Calculated properties

formula	symmetry	system	theory	remark	result	observed
monoclinic VAs4	#15	-	HSE06	-	enthalpy of formation -0.17 eV/atom	-
cubic Nb3AlC	#221	-	r2SCAN	without LO-TO splitting	top zone-centre optical mode 668 cm-1	-
tetragonal Hf2Ge	#140	-	rev-vdW-DF2	without LO-TO splitting	top zone-centre optical mode 249 cm-1	-
trigonal Zr2CN4	#164	-	PBEsol	-	V/N 12.3 Å^3/atom	-
cubic Sr4BrCl7	#215	-	HSE06+BSE	-	refractive index at 589 nm including excitonic effects 1.882	-
monoclinic FeB2O4	#15	-	r2SCAN	not the ground state	min. optical phonon freq. at Γ (imag. as negative) 193.6 cm-1	-
GeSi5C2	Amm2	at 3 GPa	HSE06	-	computed band gap Eg 0.00 eV	-
monoclinic Cs3KRb2Au3F3	#8	-	MS-B86bl	doubtful: it includes the strain energy of another functional's geometry	enthalpy of formation -1.30 eV/atom	-
h-BN	#194	shear strain of +3% between the [11-20] and [1-100] directions	LDA	-	E_strain 8.548 meV/atom; shear stress 10.47 GPa	-
AlCd	P-3m1	2 + 2 superlattice	PBEsol	-	crystallographic density Dx 6.094 g/cm³; mean nearest-neighbour distance 2.909 Å; cell parameter a 2.930 Å; unit-cell edge length c 10.22 Å; mean nearest-neighbour (NN) distance of cadmium for a coordination number of 12 3.038 Å; mean nearest-neighbour (NN) distance of aluminum for a coordination number of 12 2.957 Å	-
TaPt2	Cmcm	+1.5% uniaxial strain along [100], other dimensions held	HSE06	-	computed band gap Eg 0.00 eV	-
tetragonal Sr2K2NiO2Te2	#139	-	MACE-MPA-0 (machine-learned potential)	not the ground state	polycrystalline shear modulus in the Voigt-Reuss-Hill approximation 13.38 GPa; isotropic Young's modulus in the Voigt–Reuss–Hill (VRH) scheme 35.15 GPa; c11 46.17 GPa; c12 38.28 GPa; c13 14.60 GPa; c33 57.44 GPa	-
Sr2MnO4	I4/mmm	+1.2% biaxial strain in the (100) plane	PBEsol	not the ground state	V/N 12.8 Å^3/atom	unstrained Sr2MnO4 (I4/mmm): volume 12.80 Å³/atom (diffraction)
rhombohedral CrCl3	#167	-	LDA+U+SOC	-	total magnetic moment per atom 0.00 Bohr magnetons per atom	CrCl3 (rhombohedral low-temperature phase, R-3): saturation moment per atom 0.75 μB (in a saturating field, 2 K, magnetization)
triclinic Zn3V2O8	#2	-	PBEsol	doubtful	conduction-band effective mass 2.55 mₑ	-
orthorhombic Cu2SiTe3	#36	-	MGGAC	-	directionally averaged hole effective mass (harmonic mean) 0.578 mₑ	-
trigonal CaRh2O6	#162	-	HSE12s	-	computed band gap Eg 0.00 eV	-
rhombohedral BP	#166	-	MS2	-	computed smallest direct gap 2.901 eV	BP (F-43m): smallest direct gap 4.25 eV (film, photo- and electroreflectance)
orthorhombic NbCo5	#65	-	MACE-MPA-0 (machine-learned potential)	-	highest Γ-point phonon frequency of the simulation cell 235.4 cm-1	-
HfRuFe4	F-43m	-	PBEsol	without LO-TO splitting	top zone-centre optical mode 378 cm-1	-
rhombohedral Ga5P3Sb2	#160	-	HISS	-	conduction-band effective mass 0.17 mₑ	-
cubic Ba6HfO8	#225	-	r2SCAN	-	computed band gap Eg 2.82 eV	-
monoclinic ZnCuAg4	#12	-	HISS	-	min. optical phonon freq. at Γ (imag. as negative) 56.80 cm-1	-
orthorhombic Cs3AuBr2	#71	-	HSE06	-	cell parameter a 5.216 Å; lattice parameter b 7.379 Å; unit-cell edge length c 15.70 Å; crystallographic density Dx 4.153 g/cm³; mean nearest-neighbour distance 3.674 Å; mean nearest-neighbour (NN) distance of bromine for a coordination number of 6 3.682 Å	-
L12 CrPd3	-	-	r2SCAN	-	cell parameter a 3.894 Å; crystallographic density Dx 10.44 g/cm³; mean nearest-neighbour distance 2.753 Å	-
orthorhombic CdZn3S4	#38	-	B3LYP	-	computed band gap Eg 3.11 eV	Cd0.25Zn0.75S (alloy, P63mc): band gap 3.2 eV (film, optical absorption)
orthorhombic W2Nb	#63	-1.2% biaxial strain parallel to (100)	HSE06	-	computed band gap Eg 0.00 eV	-
trigonal Pb3Sn3S2Se4	#164	-	SOGGA11-X	-	computed band gap Eg 1.46 eV	-
tetragonal GdVO4	#125	-1% uniaxial strain parallel to [110]	HSE06	-	max. atomic spin moment ms 6.957 μ_B; E_strain 0.556 meV/atom; axial stress under uniaxial loading (tensile positive) -1.479 GPa	-
rhombohedral Rb2AuBr	#166	-	r2SCAN	-	V/N 41.9 Å^3/atom	-
Y2Fe2CSi2	C2/m	at 1.5 GPa	LDA	-	electronic density of states near the Fermi level (within about 0.2 eV) 0.463 states/eV per atom	-
hexagonal Ru5Ni	#187	-	PBEsol	-	bulk modulus K 321 GPa	-